At the DFT (r2SCAN) level, BaSr₅ZrO₈ in Immm shows a cell volume per atom of 18.1 Å³/atom.
At the hybrid DFT (HSE06) level, Ru₂TaVO₈ in Imm2 shows a cell volume per atom of 10.5 Å³/atom.
According to DFT (PBEsol), MgZn₅S₂Se₄ in Cm has a cell volume per atom of 21.9 Å³/atom.
According to PET-OMAD-S (machine-learned potential), Pt₇Au₂ in P3̄1m has a cell volume per atom of 15.4 Å³/atom.
According to DFT (r2SCAN), CaPd₂Sb in Pnma has a cell volume per atom of 21.1 Å³/atom.
At the hybrid DFT (HSE06) level, KCN₅O₂ in Cc shows a cell volume per atom of 14.7 Å³/atom.
At the DFT (r2SCAN) level, Al8Si in I4/mmm shows a cell volume per atom of 15.6 Å³/atom.
According to SevenNet-l3i5 (machine-learned potential), Ba₃SrNb₂O₉ in P3̄m1 has a cell volume per atom of 16.4 Å³/atom. In the lab, Ba3SrNb2O9 (P63/mmc) shows a volume of 16.33 Å³/atom (diffraction).
At the DFT (r2SCAN) level, FeCu₄Se₄ in I4̄2m shows a cell volume per atom of 19.2 Å³/atom.
According to DFT (r2SCAN), ZrIrFe in Imma has a cell volume per atom of 15.9 Å³/atom.
According to SevenNet-0 (machine-learned potential), ScAg₂O₄ in I4₁/a has a cell volume per atom of 11.7 Å³/atom.
According to DFT (r2SCAN), LuO₂ in C2/m has a cell volume per atom of 12.1 Å³/atom.
According to SCAN+rVV10, Sn₂SeTe in Pmc2₁ has a cell volume per atom of 29.9 Å³/atom.
According to MACE-MPA-0 (machine-learned potential), Mn₄Al₃Ga₉ in P2/m has a cell volume per atom of 16.6 Å³/atom.
According to DFT (r2SCAN), Sc₄CSe₂S in Cmmm has a cell volume per atom of 18.0 Å³/atom.
At the MACE-MPA-0 (machine-learned potential) level, In₄AsSb₃ in I4̄2m shows a cell volume per atom of 34.5 Å³/atom.
At the DFT (r2SCAN) level, LaAu₂GaSi in P4/nmm shows a cell volume per atom of 20.2 Å³/atom.
At the r2SCAN+D4 level, demicheleite-(Cl) (BiSCl) shows a cell volume per atom of 25.9 Å³/atom. Experimentally, BiSCl (Pnma) has a volume of 25.79 Å³/atom (diffraction).
According to PET-OMat-S (machine-learned potential), Pt₆SiGe in Cm has a cell volume per atom of 15.5 Å³/atom.
At the DFT (PBEsol) level, La₃In₃Sc₂O₁₂ in R3 shows a cell volume per atom of 14.4 Å³/atom.
At the MACE-MPA-0 (machine-learned potential) level, CSi₃ in Pmmn (remark: doubtful: it relaxed to a cell whose proportions differ from the given one's by over 8%) shows a cell volume per atom of 14.5 Å³/atom.
At the PET-OMat-S (machine-learned potential) level, TiAg2Cu3Al4 in Cm shows a cell volume per atom of 15.5 Å³/atom.
At the rev-vdW-DF2 level, alpha-SnO in P4/nmm shows a cell volume per atom of 17.9 Å³/atom. When SnO (P4/nmm) is measured, the volume is 17.48 Å³/atom (diffraction).
According to SevenNet-0 (machine-learned potential), TmHg in Pm-3m has a cell volume per atom of 24.9 Å³/atom. When it is measured, the volume is 23.96 Å³/atom (diffraction).
At the DFT (PBEsol) level, Mg₈Ga in I4/mmm shows a cell volume per atom of 21.5 Å³/atom.
At the PET-MAD-S 1.6+D3(BJ) (machine-learned potential) level, BiSbS₃ in C2/m shows a cell volume per atom of 25.2 Å³/atom.
According to PET-OMat-S (machine-learned potential), Mg₂Pd₃Sb in P3̄m1 has a cell volume per atom of 17.1 Å³/atom.
According to DFT (PBEsol), TaMn₃Cr₂ in Cmmm has a cell volume per atom of 11.9 Å³/atom.
According to DFT (r2SCAN), BaBi₅ in Immm has a cell volume per atom of 35.3 Å³/atom.
According to DFT (r2SCAN), Sr8TeSe3H8 in C2/m has a cell volume per atom of 20.9 Å³/atom.
At the DFT (r2SCAN) level, Zn3CdSSe2Te in Ima2 shows a cell volume per atom of 24.8 Å³/atom.
According to DFT (r2SCAN), PdPt₃Cu₄ in Im3̄m has a cell volume per atom of 13.3 Å³/atom.